Task: estimate the DFT (PBEsol) result for a two-dimensional structure of VTe$_2$ (using the MoTe$_2$ cell parameters).
Answer: net magnetic moment 0.30 μB/atom

Q: What does r2SCAN meta-GGA give for B1 AlN?
A: The volume is 8.3 Å³/atom.
In experiments on AlN (P63mc), the volume is 10.43 Å³/atom (diffraction).

Task: estimate the PW91 result for baddeleyite TiO$_2$ (applied [001]–[010] shear of +1.5%).
Answer: calculated band gap 2.25 eV
In the lab, TiO2 (TiO2(B)) shows a band gap of 3.0 eV (n-type).

Task: estimate the Tersoff (force field) result for ordered Ge$_{0.75}$Si$_{0.25}$ in P6$_3$mc, no. 186 ((0001) biaxial strain, ε = -1.6%).
Answer: lowest optical phonon at the zone centre (negative if imaginary) 75.73 cm⁻¹

Q: What does DFT-LDA give for HgCl in I4/mmm, no. 139 ((100) biaxial strain, ε = +1%)?
A: The mean electron effective mass is 0.57 m_e.

Task: estimate the r2SCAN meta-GGA result for ordered Al$_{0.75}$Ga$_{0.25}$As in P$\bar{4}$3m, no. 215.
Answer: mean electron effective mass 0.15 m_e

Q: What does DFT-LDA give for Ba$_2$ZrTiO$_6$ in P4/mmm, no. 123 (remark: doubtful)?
A: The hole mass (harmonic mean over directions) is 1.192 m_e.

Task: estimate the DFT (PBE) result for Ta$_3$VS$_{10}$ in P4mm, no. 99 (under 1 GPa pressure).
Answer: density of states within about 0.4 eV of the Fermi level 0.471 states/eV per atom and spin polarisation near the Fermi level 18.42 %

Task: estimate the DFT (PBEsol) result for rock-salt TiN in Fm$\bar{3}$m, no. 225.
Answer: volume 9.3 Å³/atom
Measurements on TiN (Fm-3m) find a volume of 9.51 Å³/atom (diffraction).

Task: estimate the PBE+U result for Mg$_3$Mn$_3$B$_4$O$_{12}$ in R3, no. 146.
Answer: largest spin moment on one atom 4.620 μB

Q: What does DFT (PBE) give for pyrite-type MgTe$_2$ ((111) biaxial strain, ε = -0.75%)?
A: The lattice constant a is 7.082 Å, the density is 5.227 g/cm³, the mean distance to the nearest neighbour is 2.844 Å, the shortest distance from Te to its first shell of neighbours is 2.787 Å, the longest distance from Te to its first shell of neighbours is 2.967 Å and the strain normal to the (111) plane is 0.491 %.
When unstrained MgTe2 (Pa-3) is measured, a = 7.025 Å (diffraction).

Task: estimate the PET-MAD-S 1.6 (machine-learned potential) result for CsCl-type LuHg in Pm-3m.
Answer: shear modulus (Hill average) 30.35 GPa, Young's modulus (Hill average) 80.35 GPa, elastic constant C11 98.92 GPa, elastic constant C12 64.54 GPa, elastic constant C44 44.39 GPa and Poisson's ratio (Hill average) 0.324

Q: What does PBE+D3(BJ) give for CdI2-type MgI$_2$ ((0001) biaxial strain, ε = +2.4%)?
A: The lattice constant a is 4.220 Å, the lattice constant c is 6.732 Å, the density is 4.449 g/cm³, the mean distance to the nearest neighbour is 2.938 Å, the shortest distance from I to its first shell of neighbours is 2.938 Å and the longest distance from I to its first shell of neighbours is 2.938 Å.
Experimentally, unstrained MgI2 (P-3m1) has a density of 4.43 g/cm³ (298 K). Experimentally, unstrained MgI2 (hexagonal, P-3m1) has a = 4.148, c = 6.894 Å.

Task: estimate the DFT (PBE) result for BiScO$_3$ in R3c, no. 161 (using the BiFeO$_3$ cell parameters).
Answer: calculated band gap 3.07 eV

Task: estimate the DFT-LDA result for Ca$_2$FeNbO$_6$ in P4/mmm, no. 123.
Answer: volume 11.3 Å³/atom

Task: estimate the DFT (PBE) result for PdPtGe$_2$ in Pmc2$_1$, no. 26.
Answer: volume 16.9 Å³/atom